Computed values

GaN, substitutional Cr on the Ga site by the study of a defect in HSE06 (with r2SCAN's lattice and size correction) => defect's donor level by HSE06, below the conduction-band bottom 1.13 eV, defect's acceptor level by HSE06, above the valence-band top 3.05 eV, defect's deepest level by HSE06, from the nearer band edge 1.13 eV
hexagonal Hf₃SnN₂ (P6₃/mmc), (10-10) surface by DFT (r2SCAN) => work function 3.00 eV
orthorhombic La₂ZrS₅ (Pnma) by DD-r2SCANH with spin-orbit coupling => calculated band gap 2.07 eV
monoclinic ScTeSe₄ (C2/m), (31-1) surface by r2SCAN+rVV10 => surface energy 0.23 J/m2
CaNiIn4 (Cmcm) by DFT (r2SCAN) => mean energy of a set of vacancies 0.78 eV
cubic Ru₂MoAl (Fm-3m) by DFT (r2SCAN) => net moment 0.00 μB/atom
Li2MgIn (Fm-3m) by DFT (r2SCAN) => bulk modulus 33 GPa
Ba(SCN)2 (C2/c) by HSEsol => calculated least direct gap 5.06 eV, calculated band gap with spin-orbit coupling 5.04 eV, density 2.84 g/cm³, energy above competing phases 205 meV/atom
monoclinic Ag₂HgGeTeSe₃ (Cm), neutral Te monovacancy, Te-rich conditions by r2SCAN+rVV10 => defect formation energy 1.41 eV
monoclinic Ag₂HgGeTe₂S₂ (C2), Ni at an interstitial site by the study of a defect (r2SCAN+rVV10, against HSE06's band edges) => defect's formation energy in mid-gap, under the growth that favours it 1.29 eV, interstitial's formation energy in mid-gap, from its element 0.71 eV
orthorhombic Ga₂AlN₃ (Cmc2₁), (310) surface by r2SCAN+rVV10 => surface energy 2.26 J/m2
TaSbO4 (Pnna) by DFT (r2SCAN) => density 7.41 g/cm³, energy above competing phases -36 meV/atom, cohesive energy 6.03 eV/atom; vs observed: TaSbO4 (stibiotantalite, Pna21): density = 7.53 g/cm³
cubic Zr₂Rh₆H (Fm-3m) by DFT (r2SCAN) => bulk modulus 233 GPa
MgNb2O6 (Pbcn), gap: HSE06, wavelength: 589, thickness: 500 by r2SCAN with independent particles and HSE06's gap, where absorption reaches 1 per μm => photon energy at which absorption reaches 1 per μm 5.36 eV
Tl2ThTe3 (C2/m), (001) surface by r2SCAN+rVV10 => ionization energy 4.41 eV
B27 HfB, (210) surface by DFT-LDA => surface energy 2.87 J/m2
orthorhombic Ti₆InBi (Amm2) by DFT (r2SCAN) => net moment 0.00 μB/atom
rhombohedral Mg₃MnNi₈ (R3m), (01-18) surface by DFT (r2SCAN) => surface energy 1.91 J/m2
NaInS2 (R-3m) by HSE06+D3 => volume 19.8 Å³/atom; vs observed: volume = 20.76 Å³/atom (diffraction)
Ag4BeGa3(SO4)8 (P1) by r2SCANh => calculated band gap 0.34 eV
Ag2HgSnSe3S (Cm) by hybrid DFT (HSE06) => calculated least direct gap 0.60 eV
cubic ZnMnF₆ (Fm-3m) by hybrid DFT (HSE06) => volume 13.9 Å³/atom
cubic MgCd₃Se₄ (P-43m), neutral Cd monovacancy, Cd-rich conditions by r2SCAN+rVV10 => defect formation energy 4.01 eV
Heusler Fe₂TiSi, (110) surface by RPBE (remark: on (110), next to Fe and Ti) => barrier to splitting adsorbed N2 in RPBE 1.83 eV, barrier to splitting gaseous N2 in RPBE 0.50 eV, transition-state energy for splitting N2 in RPBE 0.496 eV
tetragonal Sc₂AuZn (P4/mmm) by r2SCAN+rVV10 => net moment 0.00 μB/atom
orthorhombic Ag₂MgGaF₇ (Imma), (011) surface by DFT (r2SCAN) (remark: may be polar) => surface energy 0.74 J/m2
tetragonal LaAgTiO₄ (P4/nmm) by HSEsol => energy of formation -2.74 eV/atom
NiAsO3 (P1) by HSE06, on the structure from r2SCAN+U, of the electrons alone, at long wavelengths => birefringence 0.061, refractive index 1.962
BaSr2Ca2F10 (R-3m) by DFT (r2SCAN) => energy of formation -4.20 eV/atom
cubic TiIr₃₁ (Pm-3m), nonmagnetic calculation by DFT (r2SCAN) => energy of formation -0.08 eV/atom
cubic InAl₃As₄ (P-43m), (211) surface by r2SCAN+rVV10 => surface energy 1.15 J/m2
monoclinic Cu₂In₂Te₃S (C2) by the study of doping limits (r2SCAN+rVV10, against HSE06's band edges) => n-type doping limit below the conduction-band bottom 0.20 eV, p-type doping limit above the valence-band top -0.29 eV